{"compound": "KScO2", "space_group": "R-3m", "method": "r2SCAN+rVV10", "E_f [eV atom⁻¹]": -3.09}
{"compound": "tetragonal ZnNi8", "space_group": "I4/mmm", "method": "r2SCAN", "E_f [eV atom⁻¹]": -0.04}
{"compound": "cubic TaKO3", "method": "HSEsol", "E_f [eV atom⁻¹]": -2.82, "expt.": "formation enthalpy -1408 kJ/mol (perovskite, powder, calorimetry)"}
{"compound": "SnB2O3F2", "space_group": "P31m", "method": "r2SCAN+rVV10", "E_f [eV atom⁻¹]": -2.56}
{"compound": "triclinic GaNi8Pb7I8O48", "space_group": "P1", "method": "HSE06", "E_f [eV atom⁻¹]": -0.69}
{"compound": "cubic In4Er3Li", "space_group": "Im-3m", "method": "r2SCAN+rVV10", "E_f [eV atom⁻¹]": -0.53}
{"compound": "monoclinic Cu3TlS2", "space_group": "C2/m", "method": "r2SCAN+rVV10", "E_f [eV atom⁻¹]": -0.29, "expt.": "formation enthalpy -145.8 kJ/mol (298 K, EMF)"}
{"compound": "cubic Pb2Rb2Te3", "space_group": "I213", "method": "r2SCAN+rVV10", "E_f [eV atom⁻¹]": -0.78}
{"compound": "rhombohedral Ga4HgSb4Te", "space_group": "R3m", "method": "r2SCAN+rVV10", "E_f [eV atom⁻¹]": -0.19}
{"compound": "cubic AlBe4Pt", "space_group": "F-43m", "method": "r2SCAN", "E_f [eV atom⁻¹]": -0.47}
{"compound": "Hf3MnN", "space_group": "Cmcm", "method": "r2SCAN", "E_f [eV atom⁻¹]": -0.85}
{"compound": "Tc5Si3", "space_group": "I4/mcm", "method": "r2SCAN", "E_f [eV atom⁻¹]": -0.43}
{"compound": "orthorhombic W7NbRh16O48", "space_group": "Fmmm", "method": "r2SCAN", "E_f [eV atom⁻¹]": -1.56}
{"compound": "Cs2Zn3GeSb4", "space_group": "C222", "method": "r2SCAN", "E_f [eV atom⁻¹]": -0.30}
{"compound": "CO2-I", "system": "non-spin-polarized", "method": "r2SCAN+rVV10", "E_f [eV atom⁻¹]": -1.38}
{"compound": "Hg2CdSe2S", "space_group": "P3m1", "method": "r2SCAN+rVV10", "E_f [eV atom⁻¹]": -0.40}
{"compound": "Mg8Cd15SnSe16S8", "space_group": "P1", "method": "HSEsol", "E_f [eV atom⁻¹]": -0.95}
{"compound": "monoclinic BiLuSrBaO6", "space_group": "P21", "method": "r2SCAN", "E_f [eV atom⁻¹]": -2.66}
{"compound": "triclinic La2Ca3SrSb2O12", "space_group": "P1", "method": "HSE06", "E_f [eV atom⁻¹]": -2.73}
{"compound": "LiMgAlH6", "space_group": "P321", "method": "HSE06", "E_f [eV atom⁻¹]": -0.22, "expt.": "formation enthalpy -186.4 kJ/mol"}
{"compound": "spinel Al2MgS4", "method": "r2SCAN", "E_f [eV atom⁻¹]": -1.39}
{"compound": "1T-Nb2CS2", "method": "vdW-DF3-opt2", "E_f [eV atom⁻¹]": -1.00}
{"compound": "orthorhombic Zr2MgO5", "space_group": "Cmcm", "method": "r2SCAN", "E_f [eV atom⁻¹]": -3.51}
{"compound": "orthorhombic ZnY3Si2", "space_group": "Pnma", "method": "r2SCAN", "E_f [eV atom⁻¹]": -0.73}
{"compound": "trigonal Pt15PdSi24", "space_group": "P3m1", "method": "r2SCAN", "E_f [eV atom⁻¹]": -0.52}
{"compound": "monoclinic GeSeS", "space_group": "P21/c", "method": "r2SCAN", "E_f [eV atom⁻¹]": -0.35}
{"compound": "tetragonal WCaSr2O6", "space_group": "I4/m", "method": "HSE06", "E_f [eV atom⁻¹]": -2.82}
{"compound": "tetragonal SnPd5Se2", "space_group": "I4/mmm", "method": "r2SCAN", "E_f [eV atom⁻¹]": -0.42}
{"compound": "InGa7N8", "space_group": "F-43m", "method": "r2SCAN", "E_f [eV atom⁻¹]": -0.54}
{"compound": "trigonal SnPt3K2Se6", "space_group": "P-3m1", "method": "r2SCAN+rVV10", "E_f [eV atom⁻¹]": -0.76}
{"compound": "orthorhombic YKP2O7", "space_group": "Cmcm", "method": "r2SCAN", "E_f [eV atom⁻¹]": -2.90}
{"compound": "triclinic Al6MnLu17O36", "space_group": "P1", "method": "r2SCAN", "E_f [eV atom⁻¹]": -3.62}